{"compound": "CsNaAgH3", "space_group": "P21/m", "method": "HSE06", "calculated E_g^dir [eV]": 3.05, "calculated energy gap including spin-orbit interaction [eV]": 2.93}
{"compound": "CsCeSiS4", "space_group": "Pnma", "method": "HSE06", "calculated E_g^dir [eV]": 3.44}
{"compound": "BiNbO4", "space_group": "Cmc21", "method": "GW (G0W0@r2SCAN)", "calculated E_g^dir [eV]": 4.17, "renormalisation factor Z at the valence-band maximum": 0.74, "CBM quasiparticle weight Z": 0.78, "calculated energy gap including spin-orbit interaction [eV]": 3.58, "calculated SOC-corrected minimum direct gap [eV]": 4.16, "measured": "BiNbO4 (phase not stated): band gap = 3.5 eV; BiNbO4 (P-1): optical gap = 3.36 eV (at an unstated temperature, by diffuse reflectance, on a polycrystal)"}
{"compound": "OsTc2O8", "space_group": "P-3m1", "method": "r2SCAN+rVV10", "calculated E_g^dir [eV]": 0.31, "calculated energy gap including spin-orbit interaction [eV]": 0.29}
{"compound": "monoclinic potassium ytterbium tungstate", "method": "HSE06", "calculated E_g^dir [eV]": 4.72}
{"compound": "FeWO4Cl", "space_group": "P4/nmm", "method": "r2SCAN+U+rVV10", "calculated E_g^dir [eV]": 2.73, "calculated energy gap including spin-orbit interaction [eV]": 2.68}
{"compound": "TlSmSe2", "space_group": "R-3m", "method": "HSE06", "remark": "4f levels left out", "calculated E_g^dir [eV]": 2.48, "calculated energy gap including spin-orbit interaction [eV]": 1.62, "calculated SOC-corrected minimum direct gap [eV]": 2.31}
{"compound": "HfTiF6", "space_group": "R-3m", "method": "HSE06", "calculated E_g^dir [eV]": 2.75, "calculated energy gap including spin-orbit interaction [eV]": 2.58}
{"compound": "Na3Ga3Te2O12", "space_group": "Ia-3d", "method": "HSE06", "calculated E_g^dir [eV]": 4.00, "calculated energy gap including spin-orbit interaction [eV]": 4.00, "calculated SOC-corrected minimum direct gap [eV]": 4.00}
{"compound": "cubic GaMo4S8", "method": "HSE06", "calculated E_g^dir [eV]": 1.10}
{"compound": "FeHfF6", "space_group": "Immm", "method": "GW (G0W0@r2SCAN)", "calculated E_g^dir [eV]": 5.35, "calculated energy gap including spin-orbit interaction [eV]": 5.23, "renormalisation factor Z at the valence-band maximum": 0.73, "CBM quasiparticle weight Z": 0.88}
{"compound": "CaCoC2", "space_group": "Cc", "method": "HSE06", "calculated E_g^dir [eV]": 0.90}
{"compound": "alpha-Ce(SO4)2·4H2O", "method": "HSE06", "calculated E_g^dir [eV]": 2.72, "calculated energy gap including spin-orbit interaction [eV]": 2.56, "calculated SOC-corrected minimum direct gap [eV]": 2.56}
{"compound": "C3H8MnN2O6", "space_group": "Pna2_1", "method": "HSE06", "calculated E_g^dir [eV]": 5.04}
{"compound": "Ba3SiO5 (tribarium silicate)", "space_group": "I4/mcm", "method": "HSE06", "calculated E_g^dir [eV]": 5.04, "calculated energy gap including spin-orbit interaction [eV]": 4.98}
{"compound": "C3H6N2O2S", "space_group": "P2_1/c", "method": "HSE06", "calculated E_g^dir [eV]": 5.24, "calculated energy gap including spin-orbit interaction [eV]": 5.20}
{"compound": "KLiI2", "space_group": "Cmcm", "method": "r2SCAN+rVV10", "calculated E_g^dir [eV]": 4.48, "calculated energy gap including spin-orbit interaction [eV]": 4.25}
{"compound": "Cu2MgBr4", "space_group": "I-42m", "method": "HSE06", "calculated E_g^dir [eV]": 3.18, "calculated energy gap including spin-orbit interaction [eV]": 3.17}
{"compound": "Na9Co2O7", "space_group": "Pca21", "method": "HSE06", "calculated E_g^dir [eV]": 2.93}
{"compound": "MgSb2Te4", "space_group": "C2/m", "method": "HSE06", "calculated E_g^dir [eV]": 1.04, "calculated energy gap including spin-orbit interaction [eV]": 0.70, "calculated SOC-corrected minimum direct gap [eV]": 0.80}
{"compound": "SrNi(SO4)2", "space_group": "R-3", "method": "HSE06", "calculated E_g^dir [eV]": 6.03}
{"compound": "Sr3CoNbO7", "space_group": "Cm", "method": "r2SCAN+U", "calculated E_g^dir [eV]": 1.00}
{"compound": "SrSnSe2", "space_group": "P4/mmm", "method": "HSE06", "calculated E_g^dir [eV]": 0.28, "calculated energy gap including spin-orbit interaction [eV]": 0.16, "calculated SOC-corrected minimum direct gap [eV]": 0.16}
{"compound": "Tl2CdUBr8", "space_group": "P2/m", "method": "HSE06", "calculated E_g^dir [eV]": 2.80}